Crystal & Space group & Case & experiment & Functional & Remark & Result \\
\hline
matlockite (PbFCl) & P4/nmm & - & a = 4.11, c = 7.246 Å (diffraction), density = 7.129 g/cm³ (matlockite) & DFT-PBEsol & - & a 4.068 Å; cell length c 7.193 Å; calculated density 7.299 g/cm^3; average nearest-neighbour interatomic distance 2.702 Å; smallest first-neighbour distance of lead 2.523 Å; maximum distance from Pb to its first-shell neighbors 2.523 Å \\
MoRu$_{2}$ & Fd-3m & - & - & PET-OMAD-S (machine-learned potential) & - & E$_{f}$ 0.35 eV atom⁻¹ \\
YScTa2O8 & P2 & +1% biaxial strain in the (001) plane & - & DFT-PBEsol & - & a 5.011 Å; cell length b 5.707 Å; cell length c 5.137 Å; calculated density 7.060 g/cm^3; average nearest-neighbour interatomic distance 1.969 Å; smallest first-neighbour distance of scandium 2.104 Å \\
ordered HfSi$_{0.5}$Ge$_{1.5}$N$_{4}$ & Cm & - & - & HSE06@PBE & - & computed smallest direct gap 2.356 eV \\
MnBO3 & R-3 & - & - & BLYP & - & maximum atom-resolved spin moment 4.139 Bohr magnetons \\
NbWS$_{4}$ & P-6m2 & - & - & vdW-DF & - & volume 20.5 Å³/atom \\
NbSSe & P-6m2 & - & - & GFN1-xTB (tight binding) & - & electronic density of states near the Fermi level (within about 0.2 eV) 1.505 states/eV per atom \\
Cs$_{2}$Ag$_{3}$CrO$_{4}$ & Ibam & - & - & DFT-r2SCAN & - & computed k-mesh bandgap (can be wider than the actual bandgap, values under 0.1 eV given as 0) 0.00 eV \\
Mg3CdO4 & Cm & - & - & DFT-PBEsol & - & electron band mass 0.29 m_0 \\
La$_{2}$PbS$_{4}$ & I-42d & uniaxial strain ε = +3% along [110] & - & vdW-DF & - & computed smallest direct gap 2.314 eV \\
ordered In$_{0.5}$Ga$_{0.5}$N & P3m1 & - & In0.5Ga0.5N (alloy, wurtzite, P63mc): band gap = 1.75 eV (film, 295 K, optical absorption) & DFT-HSE06 & - & computed band gap 1.26 eV \\
HgBrI & P-4m2 & - & HgBrI (alloy, Cmc21): band gap = 2.7 eV (approximate absorption edge from UV-vis diffuse reflectance) & r2SCAN+D3(BJ) & - & computed band gap 1.27 eV \\
ordered AlP$_{0.2}$As$_{0.8}$ & Cm & using the Ga$_{5}$PAs$_{4}$ cell parameters & - & DFT-PBEsol & - & computed band gap 1.30 eV \\
ordered Si$_{0.5}$Ge$_{0.25}$Sn$_{0.25}$ & Pmm2 & +3% (001) biaxial strain, out-of-plane dimension fixed & - & GFN1-xTB (tight binding) & without LO-TO splitting & highest Γ-point phonon frequency 398 cm⁻¹ \\
VPbSSe$_{3}$ & P3m1 & - & - & DFT (LDA) & - & magnetic moment 0.18 μB per atom \\
Hg$_{2}$AsCl & R3m & - & - & DFT (LDA) & doubtful & ⟨v$_{F}$⟩ 3.364 10⁵ m/s \\
AgCu$_{4}$In & P-6m2 & - & - & TPSS & - & electronic density of states near the Fermi level (within about 0.2 eV) 0.314 states/eV per atom \\
GeSc$_{2}$Se$_{2}$Te$_{2}$ & Imm2 & - & - & DFT-r2SCAN & - & electron band mass 0.48 m_0 \\
ordered Si$_{0.5}$Ge$_{0.5}$ & R3m & - & - & GFN1-xTB (tight binding) & - & volume 23.1 Å³/atom \\
LiBiO$_{3}$ & R-3 & using the LiNbO$_{3}$ cell parameters & - & DFT-PBE & - & average nearest-neighbour interatomic distance 2.023 Å; Bi-site bond length averaged over the 3 nearest neighbours 2.064 Å \\
Mg$_{6}$Zn$_{2}$CN & P4/mmm & - & - & PBE+D3 & doubtful: it includes the strain energy of another functional's geometry & E$_{f}$ -0.10 eV atom⁻¹ \\
ordered SnS$_{0.5}$Se$_{0.5}$ & R-3m & using the Pb$_{2}$SSe cell parameters & - & PET-OMat-S (machine-learned potential) & - & incompressibility 35 GPa \\
LaAgO$_{2}$ & R-3m & - & - & PET-OMAD-S (machine-learned potential) & - & volume 18.9 Å³/atom \\
WS$_{2}$ & - & sheet, uniaxial strain of +1.5% parallel to the shortest primitive vector & - & DFT-PBE & - & average nearest-neighbour interatomic distance 2.415 Å; distance between the outermost atomic planes 3.130 Å; smallest first-neighbour distance of sulfur 2.415 Å; maximum distance from S to its first-shell neighbors 2.428 Å; lateral strain ε$_{lat}$ (in-plane) -0.327 % \\
KSc$_{2}$AgO$_{4}$ & C2/m & uniaxial strain ε = -1.5% along [100] & - & DFT-PBEsol & - & a 12.27 Å; cell length b 3.191 Å; cell length c 5.541 Å; calculated density 4.796 g/cm^3; average nearest-neighbour interatomic distance 2.149 Å; smallest first-neighbour distance of silver 2.308 Å \\
beta-Co & - & - & Young's modulus = 199.7 GPa (β (fcc), 298 K), C11 = 225 GPa (298 K); Co (P63/mmc): shear modulus = 77.47 GPa (polycrystal, averaged literature data, extrapolated to 0 K with empirical linear temperature law) & DFT-PBEsol & - & electronic density of states near the Fermi level (within about 0.2 eV) 1.145 states/eV per atom; ⟨v$_{F}$⟩ 3.726 10⁵ m/s; spin polarization near E$_{F}$ -73.67 %; Voigt–Reuss–Hill shear modulus 118.0 GPa; isotropic Young's modulus in the Voigt–Reuss–Hill (VRH) scheme 305.4 GPa; elastic stiffness constant C$_{11}$ 341.0 GPa \\
WAu & Pm-3m & - & - & DFT-PBEsol & - & E$_{f}$ 0.77 eV atom⁻¹ \\
Mn3RhN & Pm-3m & at 12 GPa & - & PBE+rVV10L & without LO-TO splitting & highest Γ-point phonon frequency 650 cm⁻¹ \\
Mn2Fe3Co3 & Pmm2 & +3.6% uniaxial strain along [100] & - & DFT-PBE & doubtful & electronic density of states near the Fermi level (within about 0.2 eV) 1.230 states/eV per atom; spin polarization near E$_{F}$ 14.97 %; maximum atom-resolved spin moment 1.861 Bohr magnetons \\
H$_{4}$MnO$_{2}$Br$_{2}$ & C2/m & uniaxial strain ε = +2% along [010] & - & r2SCAN+rVV10 & not the ground state & magnetic moment 0.56 μB per atom \\
Ti$_{2}$N$_{2}$O & Cc & - & - & DFT-PBEsol & - & hole eff. mass (directional harmonic avg.) 1.158 m_0 \\
Sc$_{2}$O$_{3}$ & R3m & uniaxial ε_[1-100] = +1%, ε$_{⊥}$ = 0 & unstrained Sc2O3 (cubic, Ia-3): band gap = 6.0 eV & DFT-PBEsol & - & computed band gap 2.92 eV \\